DFT results

With the RPA on formation and cohesion (on r2SCAN's orbitals), we obtain for SrCa₃O₄ (Pm3̄m) a RPA cohesive energy of 5.15 eV/atom and a RPA formation energy of -3.15 eV/atom. With derived from diffusion Monte Carlo on cohesion (with LDA's fixed nodes) and from the RPA on formation and cohesion (on r2SCAN's orbitals), we obtain for Sr₂Si₅N₈ (Pmn2₁) a RPA underestimation of the cohesive energy of 0.16 eV/atom. Calculations on CaGe (Cmcm) with revTPSS yield a heat of formation of -0.75 eV/atom. Calculations on Cs₂LiBr₃ (Cmcm) with HSE06 yield a calculated band-gap energy of 5.68 eV. With r2SCAN+U, we obtain for Ba₂CoGe₂O₇ (P4̄2₁m) a calculated band-gap energy of 2.85 eV. Calculations on the (0001) surface of Sc2C (P-3m1) with r²SCAN yield an electron work function of 3.77 eV. Calculations on the (010) face of Ti₃MoRh (Cmcm) with r²SCAN yield an electron work function of 3.62 eV. Calculations on cubic perovskite RbPbCl3 (Pm-3m) with r²SCAN yield a G-modulus of 10 GPa and an E-modulus of 25 GPa. Calculations on FeAlTiO₅ (Cmc2₁) with PBEsol+DMFT at 600 K, paramagnetic yield a largest single-axis instantaneous local moment from dynamical mean-field theory of 4.71 Bohr magnetons, a DMFT long-time local moment along one axis in the paramagnetic state, maximum over sites of 4.69 Bohr magnetons and a DMFT band gap in the paramagnetic phase of 1.89 eV. Calculations on the (213) surface of Mn2AlSi (I4/mmm) with r²SCAN yield an electron work function of 4.34 eV. Calculations on RbNa₂YI₆ (R3) with r2SCAN+rVV10 yield a net magnetization of 0.00 μB per atom. Calculations on rock-salt ScBi (Fm3̄m) with r²SCAN yield a K_0 of 64 GPa. With r²SCAN, we obtain for Gd3CuO6 (P-1) a K_0 of 138 GPa. Calculations on MgBe₂Se₃ (Cmc2₁) with HSE06 yield a calculated direct band gap of 4.43 eV. Calculations on PbSb2O6-type SrSb₂O₆ (P3̄1m) with HISS yield a calculated HISS band gap of 5.81 eV and a calculated difference between the lowest direct and fundamental band gaps (E_dir − E_g) in HISS of 0.18 eV. Experiment gives SrSb2O6 (P-31m) a band gap of 5.0 eV (powder, optical). Calculations on Y₃GaTe₂ (Immm) with r²SCAN yield a net magnetization of 0.00 μB per atom. With r²SCAN, we obtain for the (011) surface of Ca2Pd4Ge3 (Cmce) an electron work function of 3.72 eV. Calculations on C₇H₇N₂SBr (C2/c) with r2SCAN+D4 yield a calculated band-gap energy of 3.56 eV. Calculations on the (112) face of BaY₂F₈ (I222) with r²SCAN yield a γ_surf of 0.50 J/m2. Calculations on Mg₂RhCu₃ (R3̄m) with r²SCAN yield a K_0 of 120 GPa. Calculations on SrGa₂ (P6/mmm) with r²SCAN yield a D_calc of 4.90 g/cm3, an E_coh per atom of 3.09 eV/atom and an electronic density of states at the Fermi level N(E_F) of 0.385 per eV per atom. Calculations on Y₂Co₂Al (Immm) with r²SCAN yield a volume per atom of 19.1 Å3/atom. Calculations on Cs2Li3GaO4 (Ibam) (element: Li) with r²SCAN (remark: may include the filling of a band) yield a lithium binding energy (weakest-bound atom) of 4.32 eV and a voltage to remove the most loosely bound lithium atom of 4.32 V. With rev-vdW-DF2, we obtain for Sr₂Bi₂S₅ (Pnma) a net magnetization of 0.00 μB per atom.